With r²SCAN, we obtain for MgZn5Al (Pnma, orthorhombic) an electric field gradient Vzz at Mg of 0.62 ×10²¹ V/m², an EFG asymmetry parameter η at the Mg site of 0.04, a magnitude of the Mg quadrupole coupling constant of 2.98 MHz, a highest ν_NQR(Mg) of 0.894 MHz, an electric field gradient Vzz at Al of -1.45 ×10²¹ V/m² and an EFG asymmetry parameter η at the Al site of 0.30.

Calculations on Ce3Ni6Si2 (Im-3m, cubic) with r²SCAN yield a mean atomic volume of 15.3 Å^3/atom. When it is measured, the volume is 15.80 Å³/atom (diffraction).

Calculations on NaLiInBr3 (P21/m, monoclinic) with r²SCAN+rVV10 yield an energy separation ΔE to the next valence band of 0.02 eV.

With r²SCAN, we obtain for Ti2Pd4Cu3 (C2/m) an average interband ε₂ between 800 and 2500 nm of 32.

With r²SCAN+rVV10, we obtain for YC (C2/m, monoclinic) a Drude plasma frequency of 2.96 eV, a root mean square (RMS) electron velocity on the Fermi surface of 3.55 ×10⁵ m/s, a ρλ of 21.3 ×10⁻¹⁶ Ω m², a minimum plasma energy ħω_p of 2.73 eV, a largest intraband plasma frequency of 3.07 eV and a ρλ along the most favorable axis of 19.5 ×10⁻¹⁶ Ω m².

Calculations on LaRu2B6 (Immm, orthorhombic) with r²SCAN yield a mean net atomic charge of La from Bader analysis of 1.59 e, a mean net atomic charge of Ru from Bader analysis of 0.06 e and a mean net atomic charge of B from Bader analysis of -0.28 e.

Calculations on Mg8RhGe2 (C2/m, monoclinic) with r²SCAN yield a mean atoms-in-molecules (AIM) basin volume for Mg of 7.7 Å3, a mean atoms-in-molecules (AIM) basin volume for Rh of 59.3 Å3 and a mean atoms-in-molecules (AIM) basin volume for Ge of 46.2 Å3.

With r²SCAN, we obtain for TiNiIr2 (P4/mmm, tetragonal) a mean atomic volume of 13.4 Å^3/atom.

Calculations on C8H8I2NO2Rh (P-1, triclinic) with r²SCAN+rVV10 yield an energy above the convex hull of 216 meV/atom, a cohesive energy per atom of 4.76 eV per atom, a calculated density of 2.72 g/cc and a formation energy E_f calculated with spin–orbit coupling (SOC) of -0.230 eV per atom.

Calculations on SrAu2Zn (R-3m) with r²SCAN yield a CIELAB lightness L* of 85, a CIELAB a* of 1, a b* coordinate in CIELAB colour space of 5 and a colour coordinate C* (CIELAB) of 6.

With r²SCAN, we obtain for Sr9Sn3N2 (P-3m1, trigonal) an orbital-resolved DOS at EF for Sr 4d (eV⁻¹ per Sr atom) of 0.31, an orbital-resolved DOS at EF for Sn 5s (eV⁻¹ per Sn atom) of 0.004, an orbital-resolved DOS at EF for Sn 5p (eV⁻¹ per Sn atom) of 1.10 and an orbital-resolved DOS at EF for N 2p (eV⁻¹ per N atom) of 0.12.

With r²SCAN+U, we obtain for CaNi2O4 (P-1, triclinic) an elastic constant C44 of 62.8 GPa, an elastic constant C55 of 63.5 GPa, an elastic constant C66 of 81.0 GPa, an elastic constant C14 of -15.1 GPa, an elastic constant C15 of -22.4 GPa and an elastic constant C16 of 26.6 GPa.